With HSE06, we obtain for CsZnI3 in Cmc21 (at 6 GPa) a calculated min. direct gap of 3.658 eV.
With r²SCAN, we obtain for alpha-SnS in Pnma (-0.75% biaxial strain in the (001) plane) a calculated min. direct gap of 1.434 eV. In the lab, unstrained SnS (orthorhombic layered Pmcn, Pnma) shows a smallest direct gap of 1.29 eV (300 K, polarised photoluminescence).
Calculations on AuBiS2 in R-3m (-1.5% biaxial strain in the (0001) plane) with DSH yield a calculated min. direct gap of 2.724 eV.
With HSEsol, we obtain for Al2HfRu in F-43m (on the lattice of TiRuAl2) a calculated min. direct gap of 0.663 eV.
With B1WC, we obtain for LuNaO2 in P6_3/mmc (-1% uniaxial strain along [1-100]) a calculated min. direct gap of 5.061 eV.
With r²SCAN, we obtain for HgS (mercuric sulfide) in Pmmn (on the lattice of HgSe) a calculated min. direct gap of 0.428 eV. In the lab, unstrained HgS (cinnabar (alpha), P3121) shows a band gap of 2.1 eV (direct).
With HSE06, we obtain for SrCaSc2As2O2 in Pm a calculated min. direct gap of 0.728 eV.
Calculations on smithsonite (ZnCO3) in R-3c (-3% biaxial strain in the (11-20) plane, other dimensions held) with PBE0 yield a calculated min. direct gap of 7.636 eV.
Calculations on wurtzite InAs in P63mc (-3% biaxial strain in the (0001) plane) with HSE06 yield a calculated min. direct gap of 0.491 eV. In experiments on InAs (wurtzite, P63mc), the band gap is 0.48 eV (nanostructure, 10 K, polarized photocurrent spectroscopy).
Calculations on BeCdGe2P4 in I-4 with PBE0 yield a calculated min. direct gap of 2.677 eV.
Calculations on Zr3N4 (zirconium(IV) nitride) in R-3m with SCAN0 yield a calculated min. direct gap of 3.049 eV. Experimentally, Zr3N4 (cubic (c-Zr3N4), I-43d) has a band gap of 1.6 eV.
With OFR2, we obtain for ordered Sc0.8Al0.2N in Immm a calculated min. direct gap of 0.916 eV.
Calculations on BaSeI in Immm (on the lattice of BaTeI) with sX-LDA yield a calculated min. direct gap of 2.623 eV.
With PBE0, we obtain for Al2BGaN4 in I-4 a calculated min. direct gap of 5.074 eV.
Calculations on delafossite silver aluminum oxide in R-3m with GW (G0W0@HSE06) yield a calculated min. direct gap of 4.566 eV.
Calculations on CuInMgS4Zn in I-4 with PBEsol yield a calculated min. direct gap of 0.973 eV.
With HSE06, we obtain for In3GaP3As in Pmm2 a calculated min. direct gap of 1.170 eV.
With HLE17, we obtain for hexagonal diamond silicon (+0.5% uniaxial strain along [0001]) a calculated min. direct gap of 1.801 eV. As measured, unstrained Si (phase not stated) has a smallest direct gap of 3.4 eV (4.2 K, at Γ point).
With r2SCAN+D3(BJ), we obtain for Sn2ZrSe6 in R-3 a calculated min. direct gap of 0.712 eV.
With HSE06, we obtain for ilmenite-type ZnSiO3 in R-3 (-2.25% uniaxial strain along [1-100], other dimensions held) a calculated min. direct gap of 6.347 eV, a strain energy E_s of 6.727 meV/atom and a uniaxial stress (+ tensile, − compressive) of -10.87 GPa.
With r²SCAN, we obtain for CdO (cadmium(II) oxide) in P3m1 (remark: doubtful: the gap is so narrow that the bands may be crossed or inverted) a calculated min. direct gap of 0.120 eV. As measured, CdO (Fm-3m) has a smallest direct gap of 2.28 eV.
With r2SCAN0, we obtain for ordered W0.75Mo0.25S0.75Se1.25 in P3m1 (at 4.5 GPa) a calculated min. direct gap of 2.072 eV.
With PBEsol, we obtain for BaCdSe4Sn2 in C2/m (on the lattice of PbCdSn2Se4) a calculated min. direct gap of 0.803 eV.
Calculations on geikielite (magnesium metatitanate) (-3.6% uniaxial strain along [1-100]) with r2SCAN+D3(BJ) yield a calculated min. direct gap of 4.001 eV. Experimentally, unstrained MgTiO3 (geikielite, R-3) has a band gap of 3.7 eV.